LaGaTe3 (P3m1) / B3PW91 / calculated band gap Eg 1.0 eV
tetragonal VAu4 (#87), -1.2% equibiaxial strain in (110) / DFT-PBE / N(E) within ~0.2 eV of EF 0.890 states/eV per atom / electron spin polarization in an energy window around EF 66.93 % / maximum spin magnetic moment on a single atom 1.848 μB / strain energy Es 2.593 meV atom⁻¹ / mean in-plane stress (negative in compression) -1.877 GPa [experiment: unstrained VAu4 (I4/m): ordered moment = 1 μB (for V, pulsed-field magnetization)]
rhombohedral TaNb3VN5 (#160), P = 4 GPa / DFT-r2SCAN / N(E) within ~0.2 eV of EF 0.504 states/eV per atom
ordered WTe1.5S0.5, 2D form, +3% in-plane biaxial strain / DFT-HSE06 / calculated band gap Eg 1.4 eV
monoclinic ordered GeS0.5Te0.5 (#8), -3% equibiaxial strain in (100) / HSE06@PBE / calculated band gap Eg 0.2 eV
orthorhombic ordered Ge0.5Si0.5O2 (#65), uniaxially strained by -1% along [001] / rigid-ion Morse (force field) / strain energy Es 1.201 meV atom⁻¹ / uniaxial stress (+ tensile, − compressive) -4.361 GPa
Na2PbTiO4 (I-4m2) / MACE-MPA-0 (machine-learned potential) / lowest optical phonon frequency at Γ (imaginary shown as negative) -401.4 1/cm
Mg2PI (P3m1) / PET-MAD-S 1.6 (machine-learned potential) / incompressibility 47 GPa
orthorhombic CoNiGeSi (#26), uniaxially strained by -1.5% along [010] / DFT-PBEsol / longest Ni bond length in the first coordination shell 2.735 Å / strain averaged over the two transverse directions 0.603 %
hexagonal ZrN (#194) / DFT-PBE / average volume per atom 12 Å³/atom [experiment: ZrN (Fm-3m): volume = 11.99 Å³/atom (diffraction)]
Al (Fm-3m) / DFT-PBEsol / elastic stiffness c44 37.89 GPa / Poisson's ratio (Hill) 0.321 / aggregate compressional wave velocity VP 6.801 km/s / polycrystalline transverse sound velocity 3.495 km/s / Debye temperature derived from elastic moduli 460.7 K [experiment: C44 = 28.34 GPa (single crystal, 298 K), Poisson's ratio = 0.35 (polycrystal, 295 K), longitudinal speed of sound = 6300 m/s (typical value), transverse speed of sound = 3.04 km/s (polycrystal, 295 K), Debye temperature = 428 K (compiled low-temperature limit)]
TaAl5 (P6322) / DFT-PBE / average volume per atom 16 Å³/atom
orthorhombic LaAlO3 (#74) / SevenNet-0 (machine-learned potential) / average volume per atom 11 Å³/atom [experiment: LaAlO3 (Pm-3m): volume = 11.08 Å³/atom (diffraction)]
NbWS3Se (P3m1), +2% biaxial strain in the (0001) plane / PBE+D3(BJ) / (0001) out-of-plane strain -0.567 %
hexagonal HfZrWC (#187), uniaxially strained by -3% along [0001] / DFT-r2SCAN / N(E) within ~0.2 eV of EF 0.781 states/eV per atom / strain energy Es 11.99 meV atom⁻¹ / uniaxial stress (+ tensile, − compressive) -7.922 GPa
tetragonal TiCoAl2 (#123) / RPBE / N(E) within ~0.2 eV of EF 0.871 states/eV per atom / mean carrier speed at the Fermi energy 3.051 10⁵ m/s